Calculated properties

Al$_{2}$ZrZn$_{3}$Ir$_{6}$ (space group Immm, No. 71), +0.75% (100) biaxial strain
functional: PET-OMat-S (machine-learned potential)
remark: without LO-TO splitting
highest Γ-point phonon frequency: 300 cm-1

Fe$_{2}$MgO$_{3}$ (space group C2/m, No. 12), P = 4.5 GPa
functional: N12
remark: not the ground state
mean atomic volume: 9.0 Å3/atom

ZnPt$_{2}$Cu (space group I$\bar{4}$m2, No. 119)
functional: TM
calculated band gap: 0.00 eV

CdAg$_{2}$I$_{4}$ (space group P$\bar{4}$2m, No. 111)
functional: r2SCAN+D3(BJ)-ATM
lowest ω$_{opt}$(Γ) (< 0 if imaginary): 24.13 cm-1
mean electronic dielectric constant ε$_{∞}$: 4.436
n$_{∞}$ (orientational average): 2.106
linear birefringence (e-ray index minus o-ray index): 0.007

ordered GeS0.25Se0.25Te0.5 (space group R3m)
functional: r2SCAN meta-GGA
lowest ω$_{opt}$(Γ) (< 0 if imaginary): 41.32 cm-1

PtPdEu$_{2}$Ge$_{6}$ (space group Amm2, No. 38)
functional: HSE06 hybrid DFT
mean atomic volume: 20.3 Å3/atom

Cu$_{6}$AgIr (space group P4/mmm, No. 123)
functional: PET-MAD-S 1.6 (machine-learned potential)
lowest ω$_{opt}$(Γ) (< 0 if imaginary): 96.60 cm-1

InSn$_{2}$Au (space group I$\bar{4}$m2, No. 119)
functional: optB88-vdW
formation energy per atom: 0.01 eV atom⁻¹

Ag2CdVTe4 (space group I-42m, no. 121)
functional: PET-OMat-S (machine-learned potential)
formation energy per atom: -0.18 eV atom⁻¹

SnCu$_{2}$S$_{3}$ (space group Imm2, No. 44), P = 12 GPa
functional: r2SCAN meta-GGA
lattice parameter a: 3.734 angstrom
unit-cell parameter b: 11.05 angstrom
cell parameter along the c axis: 5.154 angstrom
mass per unit volume: 5.340 g/cm3
average nearest-neighbour interatomic distance: 2.223 angstrom
minimum distance from Cu to its nearest neighbors: 2.194 angstrom
measured: SnCu2S3 (cubic, F-43m) at ambient pressure: density 4.69 g/cm³ (X-ray density from lattice parameters)

CdMg$_{4}$S$_{5}$ (space group R3m, No. 160)
functional: DFT (PBEsol)
formation energy per atom: -1.25 eV atom⁻¹

B2AsSb (space group R3m), on the lattice of B2PSb
functional: GW (G₀W₀@HSE06)
calculated lowest direct band-gap energy E$_{dir}$: 2.378 eV

BaYAgS3 (space group Cmcm)
functional: r2SCAN meta-GGA
m$_{e}$*: 0.70 m_0

WHfS$_{2}$Te$_{2}$ (space group P$\bar{6}$m2, No. 187)
functional: DFT-LDA
Hill-averaged shear modulus G$_{H}$: 27.56 GPa
isotropic Young's modulus in the Voigt–Reuss–Hill (VRH) scheme: 69.93 GPa
elastic stiffness c11: 148.1 GPa
elastic stiffness c12: 46.73 GPa
elastic stiffness c13: 19.03 GPa
elastic stiffness c33: 53.65 GPa

HgCdS$_{2}$ (space group P3m1, No. 156), superlattice, 3/3 stacking
functional: PET-OMAD-S+D3(BJ) (machine-learned potential)
mean atomic volume: 24.3 Å3/atom

PdY$_{3}$Ba (space group Pm$\bar{3}$m, No. 221)
functional: TPSS
calculated band gap: 0.00 eV

Sn$_{2}$Ni$_{3}$Au$_{2}$ (space group R$\bar{3}$m, No. 166)
functional: DFT (PBEsol)
bulk resistivity at room temperature: 12.0 uOhm cm

InRhHf$_{4}$ (space group P4/mmm, No. 123), -1.2% (001) biaxial strain
functional: PET-OMAD-S (machine-learned potential)
remark: without LO-TO splitting
highest Γ-point phonon frequency: 156 cm-1

VTl2F4 (space group I4/mmm), +0.8% biaxial strain in the (001) plane
functional: PET-OMat-S (machine-learned potential)
E$_{strain}$: 0.653 meV per atom
mean in-plane stress (negative in compression): 0.712 GPa

In4NAs3 (space group Pmm2)
functional: DFT (PBEsol)
density of states within about 0.4 eV of the Fermi energy: 0.075 states/eV per atom
maximum zone-centre phonon frequency ω$_{max}$ of the modelled cell: 470.6 cm-1

AuRbO$_{2}$ (space group C2/m, No. 12)
functional: SevenNet-l3i5+D3(BJ) (machine-learned potential)
mean atomic volume: 18.6 Å3/atom
measured: AuRbO2 (Cmcm): volume 20.89 Å³/atom (diffraction)

Al$_{2}$Mg$_{6}$N (space group Fm$\bar{3}$m, No. 225)
functional: WC
density of states within about 0.2 eV of the Fermi energy: 0.442 states/eV per atom

NbAlO$_{4}$ (space group I$\bar{4}$m2, No. 119)
functional: LAK
formation energy per atom: -2.98 eV atom⁻¹

Ir$_{3}$CoBa$_{2}$As$_{4}$ (space group C222, No. 21)
functional: DFT (PBEsol)
remark: doubtful: it relaxed to a cell whose proportions differ from the given one's by over 8%
density of states within about 0.4 eV of the Fermi energy: 0.612 states/eV per atom
Hill-averaged shear modulus G$_{H}$: 42.73 GPa
isotropic Young's modulus in the Voigt–Reuss–Hill (VRH) scheme: 110.2 GPa
maximum zone-centre phonon frequency ω$_{max}$ of the modelled cell: 261.2 cm-1
maximum site-projected spin moment: 0.069 Bohr magnetons
E$_{mix}$ (ref. BaIr$_{2}$As$_{2}$ and BaCo$_{2}$As$_{2}$, both I4/mmm): 6.480 meV per atom